Calculated properties

## SrLi4As2 in R-3m
HSE06 hybrid DFT results
computed smallest valence-to-conduction band gap at the same k-point: 2.118 eV
reciprocal of the direction-averaged inverse hole effective mass: 0.356 m_e

## LaCuMg in P-62m
HSE06 hybrid DFT results
computed E_g: 0.00 eV

## CdMgSi2As4 in I-4, +2.4% uniaxial deformation along [110]
DFT (PBEsol) results
volume per atom: 23.6 Å³ per atom

## cristobalite-type PNO in I2_12_12_1
r2SCAN0 results
computed smallest valence-to-conduction band gap at the same k-point: 8.402 eV

## CdAg2GeTeSe3 in Cm
r2SCAN meta-GGA results
mean nearest-neighbour (NN) distance of tellurium for a coordination number of 4: 2.748 angstrom
mean nearest-neighbour (NN) distance of selenium for a coordination number of 4: 2.593 angstrom

## KLi2Sb in R3m
PET-OMat-S+D3(BJ) (machine-learned potential) results
elastic constant C44: 2.35 GPa
ν_H: 0.267

## B1 CaO, +0.8% equibiaxial strain in (111)
r2SCAN meta-GGA results
volume per atom: 13.9 Å³ per atom
measured: unstrained CaO (Fm-3m): volume = 13.92 Å³/atom (298 K, diffraction)

## In5P2Sb3 in R3m
DFT (PBEsol) results
remark: without LO-TO splitting
highest optical phonon frequency at Γ: 300 cm^-1

## SnCu10Ge in C2/m, 3 GPa
HISS results
volume per atom: 12.6 Å³ per atom

## Mo2Si in I4/mmm
r2SCAN-L results
computed E_g: 0.00 eV

## MoTiSe2Te2 in P-6m2
r2SCAN+rVV10 results
density of states within about 0.2 eV of the Fermi energy: 0.297 states/eV per atom

## AlBN2 in R3m, at 15 GPa
SCAN results
volume per atom: 7.7 Å³ per atom

## PdFe2NbTi2 in I4/mmm
r2SCAN meta-GGA results
remark: doubtful: the cells may be in different spin or electronic states, so their differences needn't come from the stated change
alloy formation enthalpy from the P4/mmm parent compounds Ti3Fe2Pd and Nb3Fe2Pd: 16.57 meV per atom

## Zn2HgMgS4 in P3m1
r2SCAN meta-GGA results
remark: doubtful: two programs disagree under PBEsol
c-axis lattice thermal conductivity at 300 K: 1.291 W/mK

## CdPd2Y in P6_3/mmc, 9 GPa
CHGNet 0.3.0 (machine-learned potential) results
remark: without LO-TO splitting
highest optical phonon frequency at Γ: 170 cm^-1

## NiSr2BaO4 in C2/c, 2.5 GPa
HSE06 hybrid DFT results
distance from strontium to the furthest atom in its first coordination sphere: 2.720 angstrom
volume change: -2.843 %

## AlPd3 in P4/mbm
r2SCAN meta-GGA results
volume per atom: 14.6 Å³ per atom

## Mg4Na2Cs2As3P in I4mm, 2 GPa
r2SCAN meta-GGA results
volume change: -7.424 %

## Pd5ScSi in P4/mmm
PET-MAD-S 1.6 (machine-learned potential) results
remark: without LO-TO splitting
highest optical phonon frequency at Γ: 334 cm^-1

## Al4CuRu3 in P4/mmm
DFT (PBEsol) results
volume per atom: 13.1 Å³ per atom

## TiAl2SrO6 in R-3, keeping the BaAl2TiO6 lattice
mTASK results
computed E_g: 4.42 eV

## Mg2Si3GeO10 in P-1
DD-r2SCANH results
computed E_g: 8.24 eV

## W3Ta2Ti in P2/m
r2SCAN meta-GGA results
bulk resistivity at room temperature: 13.7 uOhm cm

## KCs2OCl in P4/mmm
r2SCAN+D4 results
volume per atom: 34.2 Å³ per atom

## 6H-SiC in P6_3mc
TPSS results
volume per atom: 10.4 Å³ per atom
measured: volume = 10.36 Å³/atom (6-layer polytype, diffraction)

## Zn5MgS4Se2 in P3m1, keeping the CdZn5S4Se2 lattice
HSE06 hybrid DFT results
computed E_g: 2.73 eV

## PbSn2Ta9 in C2/m
r2SCAN meta-GGA results
density of states within about 0.4 eV of the Fermi energy: 0.666 states/eV per atom
G_H: 49.22 GPa
isotropic Young's modulus in the Voigt–Reuss–Hill (VRH) scheme: 135.7 GPa
highest Γ-point phonon frequency of the simulation cell: 210.7 cm^-1
ν_H: 0.379
aggregate compressional wave velocity V_P: 4.051 km s⁻¹

## Hg2Mn2MgTe5 in Imm2, keeping the MgCd2Hg2Te5 lattice
r2SCAN50 results
max. atomic spin moment m_s: 4.796 μ_B

## Cu2Na4RbCsS4 in Cmmm
PET-OMat-S (machine-learned potential) results
formation energy from the elements: -0.92 eV per atom

## TiTaHfRu3 in P3m1
r2SCAN meta-GGA results
ρ: 12.56 g/cm^3
average nearest-neighbor distance ⟨d_NN⟩: 2.691 angstrom
a-axis lattice constant: 4.454 angstrom
unit-cell parameter c: 5.469 angstrom
average Hf-site bond length (14 nearest neighbors): 2.922 angstrom

## NbGe2 in I4/mmm
PET-OMat-S (machine-learned potential) results
bulk elastic modulus: 126 GPa

## CuAu-I-type MnPt, -0.8% uniaxial deformation along [001]
r2SCAN+rVV10 results
remark: doubtful: the run may have ended in a false, metastable or unconverged electronic or spin state
density of states within about 0.4 eV of the Fermi energy: 0.333 states/eV per atom
max. atomic spin moment m_s: 4.004 μ_B
measured: unstrained MnPt (P4/mmm): ordered moment = 4.3 μB (for Mn, neutron diffraction)